Simulation summary

With PET-OMat-S (machine-learned potential), we obtain for Mn2C (I4/mcm) (remark: without LO-TO splitting) a highest zone-center phonon of 506 cm-1.

With SevenNet-l3i5 (machine-learned potential), we obtain for Ni5Ge (Cmmm) (remark: without LO-TO splitting) a highest zone-center phonon of 271 cm-1.

With PET-OMat-S (machine-learned potential), we obtain for Ag3Ga (Pm-3m) (+0.8% biaxial strain in the (111) plane) (remark: without LO-TO splitting) a highest zone-center phonon of 148 cm-1.

With PET-OMAD-S (machine-learned potential), we obtain for Al2In2P3As (R3m) (+3% (0001) biaxial strain, out-of-plane dimension fixed) (remark: without LO-TO splitting) a highest zone-center phonon of 411 cm-1.

With DFT (PBEsol), we obtain for CaPd2Ga3 (P6/mmm) (remark: without LO-TO splitting) a highest zone-center phonon of 264 cm-1.

Calculations on TiCrSi3C5 (P3m1) (-1% (0001) biaxial strain) with DFT (PBEsol) (remark: without LO-TO splitting) yield a highest zone-center phonon of 827 cm-1.

With r2SCAN meta-GGA, we obtain for TiSrF5 (C2/c) (P = 4.5 GPa) (remark: without LO-TO splitting) a highest zone-center phonon of 602 cm-1.

Calculations on MnSiO3 (R-3) (+0.8% biaxial strain in the (0001) plane) with rigid-ion Morse (force field) (remark: without LO-TO splitting) yield a highest zone-center phonon of 896 cm-1.

Calculations on CoTa (Pm-3m) (keeping the VCo lattice) with HSE06 hybrid DFT (remark: without LO-TO splitting) yield a highest zone-center phonon of 276 cm-1.

With HSE12, we obtain for ScTiIrGa (P4mm) (remark: without LO-TO splitting) a highest zone-center phonon of 313 cm-1.

With PET-OMat-S (machine-learned potential), we obtain for Nb3VC2N2 (P4/mmm) (remark: without LO-TO splitting) a highest zone-center phonon of 585 cm-1.

Calculations on B19 PtTi (-2% (001) biaxial strain) with MACE-MPA-0 (machine-learned potential) (remark: without LO-TO splitting) yield a highest zone-center phonon of 243 cm-1.

Calculations on RbNa2PS4 (I-42m) with DFT (PBEsol) (remark: without LO-TO splitting) yield a highest zone-center phonon of 531 cm-1.

Calculations on SnSiO4 (P2/c) with DFT (PBEsol) (remark: without LO-TO splitting) yield a highest zone-center phonon of 825 cm-1.

Calculations on orthorhombic SnS (Pnma) with AM05 (remark: without LO-TO splitting) yield a highest zone-center phonon of 278 cm-1.

Calculations on AgMgAsO4 (Cmcm) with r2SCAN meta-GGA (remark: without LO-TO splitting) yield a highest zone-center phonon of 888 cm-1.

Calculations on CdRhNiTl (F-43m) with DFT (PBEsol) (remark: without LO-TO splitting) yield a highest zone-center phonon of 179 cm-1.

With HSE06 hybrid DFT, we obtain for ZrSnBr6 (R-3) (remark: without LO-TO splitting) a highest zone-center phonon of 200 cm-1.

Calculations on CdAgLaSb2 (P3m1) with DFT-LDA (remark: without LO-TO splitting) yield a highest zone-center phonon of 158 cm-1.

With DFT (PBEsol), we obtain for YAgSSe (Cmm2) (+2.25% uniaxial strain along [010], other dimensions held) (remark: without LO-TO splitting) a highest zone-center phonon of 299 cm-1.

With r2SCAN meta-GGA, we obtain for Mo2ZrHfGe2 (I4mm) (remark: without LO-TO splitting) a highest zone-center phonon of 262 cm-1.

Calculations on RbO2Cl (Cmcm) with r2SCAN+D4 (remark: without LO-TO splitting) yield a highest zone-center phonon of 831 cm-1.

Calculations on Ba4SbCl5 (Immm) with r2SCAN+D3(BJ)-ATM (remark: without LO-TO splitting) yield a highest zone-center phonon of 184 cm-1.

With DFT (PBEsol), we obtain for HfTa2SiC4 (P3m1) (remark: without LO-TO splitting) a highest zone-center phonon of 780 cm-1.

With SevenNet-0 (machine-learned potential), we obtain for AuCuBa2O4 (P4/mmm) (-3% (100) biaxial strain, out-of-plane dimension fixed) (remark: without LO-TO splitting) a highest zone-center phonon of 623 cm-1.

Calculations on delafossite CuLaO2 (+1% uniaxial strain parallel to [11-20]) with DFT (PBEsol) (remark: without LO-TO splitting) yield a highest zone-center phonon of 647 cm-1. In the lab, unstrained CuLaO2 (3-layer polytype, R-3m) shows a highest zone-centre phonon of 652 cm⁻¹ (powder, Raman).

With HSE06 hybrid DFT, we obtain for KTe (P6_3/mmc) (remark: without LO-TO splitting) a highest zone-center phonon of 183 cm-1.

With B1WC, we obtain for YOF (F-43m) (on the lattice of LaOF) (remark: without LO-TO splitting) a highest zone-center phonon of 323 cm-1.

Calculations on rock-salt ZnO (-1.5% [111] uniaxial strain, lateral dimensions fixed) with DFT (PBEsol) (remark: without LO-TO splitting) yield a highest zone-center phonon of 253 cm-1. As measured, ZnO (P63mc) has a highest zone-centre phonon of 552 cm⁻¹ (the silent B1 mode, at 10 K, by inelastic neutron scattering, on a single crystal).

Calculations on PtNb2 (P4/nmm) with HSEsol (remark: without LO-TO splitting) yield a highest zone-center phonon of 261 cm-1.

With DFT (PBEsol), we obtain for ZnPb3S4 (P4/mmm) (keeping the Pb3SnS4 lattice) (remark: without LO-TO splitting) a highest zone-center phonon of 302 cm-1.

Calculations on NaHgSbO4 (I-4) with DFT (PBEsol) (remark: without LO-TO splitting) yield a highest zone-center phonon of 693 cm-1.